DFT results

La-Au-Sn compound LaAuSn [P6_3mc, hexagonal], biaxially strained by +1% in the (0001) plane / OFR2 / strain energy 2.844 meV/atom / direction-averaged in-plane stress σip (positive for tension) 1.449 GPa
zirconium titanium niobium nitride ZrTi2NbN4 [P4/mmm, tetragonal] / LDA (VWN) / density of states within about 0.2 eV of the Fermi energy 0.416 states/eV per atom
calcium silver sulfide CaAg2S2 [P-3m1, trigonal] / DFT-r2SCAN / lattice parameter along the a axis 4.175 angstrom / c-axis lattice parameter 6.863 angstrom / density 5.128 g/cm^3 / mean nearest-neighbour (NN) spacing 2.683 angstrom / mean Ca–neighbor distance (6 nearest neighbors) 2.861 angstrom
MgCd3S3Se [P3m1], at 3 GPa / PET-MAD-S 1.6 (machine-learned potential) / lowest optical-branch frequency at the BZ center (negative for an imaginary mode) 28.36 1/cm
Sc-Au-In compound Sc4Au3In [R-3m, rhombohedral], 1.5 GPa / DFT-HSE06 / density of states within about 0.2 eV of the Fermi energy 0.491 states/eV per atom
SnPbGe3Si3 [Pm, monoclinic] / GAM (remark: without LO-TO splitting) / maximum zone-center phonon frequency (no LO-TO splitting) 346 1/cm
B7NP6 [I-4m2, tetragonal], uniaxial strain ε = -1.2% along [001] / B3PW91 / calculated Eg (direct) 1.759 eV
Sr3SSe2 [Immm, orthorhombic] / DFT-r2SCAN / atomic volume 29.8 A^3/atom
CdClI [P3m1, trigonal] / DFT (LDA) (remark: without LO-TO splitting) / maximum zone-center phonon frequency (no LO-TO splitting) 200 1/cm
W-Ni-Au compound WNi2Au [P4/mmm, tetragonal], lattice parameters set to WNi2Cu values / DFT-r2SCAN / density of states within about 0.2 eV of the Fermi energy 0.508 states/eV per atom / average band velocity magnitude at EF 4.942 10⁵ m/s / intraband plasma frequency ωp (isotropic average) 6.226 eV / in-plane Drude plasma frequency 6.516 eV / c-axis Drude plasma frequency 5.602 eV / directionally averaged resistivity–mean free path product 8.086 10⁻¹⁶ Ω m²
chalcopyrite BeSiN2 [I-42d] / PET-MAD-S 1.6 (machine-learned potential) / atomic volume 8.3 A^3/atom [measured: BeSiN2 (Pna21): volume 8.36 Å³/atom (diffraction)]
Sr2ScSbO6 [R-3] / DFT-PBEsol / electron band mass 0.64 mₑ
Cd2Mg2SSe3 [P3m1] / HSE12 / calculated Eg (direct) 2.564 eV
zirconium tungsten silicide ZrW2Si2 [P4/mbm, tetragonal] / PET-OMAD-S (machine-learned potential) / formation enthalpy -0.34 eV per atom
weberite-type La3TaO7, uniaxial strain ε = -1% along [010] / r2SCAN+SOC / atomic volume 14.9 A^3/atom
HfSn2S4Se2 [Cm, monoclinic] / DFT (LDA) / energy of mixing ΔE_mix (reference states: Sn3S4Se2 and Hf3S4Se2, both in space group Cm) 56.92 meV/atom